According to DFT (r2SCAN), LaTiN2 (No. 166) (remark: without LO-TO splitting) has a highest phonon wavenumber at q = 0 (without LO–TO splitting) of 578 cm^-1.
According to DFT (LDA), TiNb2Mo3 (Cmm2) has a calculated electronic band gap of 0.00 eV.
According to PET-OMAD-S (machine-learned potential), SrCaNBr (P2/m) has a polycrystalline transverse sound velocity of 2.818 km s⁻¹ and a θ_D^el of 332.0 K.
According to rVV10, TeCl3 (No. 8) has a wavenumber of the lowest-lying optical phonon at the Brillouin zone centre (negative if imaginary) of 42.33 cm^-1.
According to HSEsol, ZnGeO3 ilmenite has a calculated electronic band gap of 4.32 eV.
At the DFT (r2SCAN) level, Ga6PAs2Sb3 (No. 156) (on the lattice of In6PAs2Sb3) shows a calculated electronic band gap of 0.00 eV.
According to DFT (LDA), Sr2OPo (No. 129) has a wavenumber of the lowest-lying optical phonon at the Brillouin zone centre (negative if imaginary) of 39.84 cm^-1.
At the DFT (r2SCAN) level, LaZnAl (Imm2) (+1% biaxial strain in the (001) plane) shows a wavenumber of the lowest-lying optical phonon at the Brillouin zone centre (negative if imaginary) of 70.78 cm^-1.
According to DFT-PBEsol, AgTi5 (No. 187) has a volume of 16.7 Å3/atom.
Experimentally, CaZnSn (P63mc) has a volume of 23.86 Å³/atom (diffraction). According to DFT (r2SCAN), CaZnSn (C2/m) has a volume of 24.0 Å3/atom.
At the AK13 level, Al4P2AsSb (No. 160) (at 2 GPa) shows a calculated electronic band gap of 1.34 eV.
Experimentally, ZnCdSe2 (alloy, F-43m) has a band gap of 2.1 eV (experimental value quoted from Adachi's 2009 compilation). According to rVV10+SOC, ZnCdSe2 (P-4m2) has a calculated direct gap E_g,dir of 0.293 eV.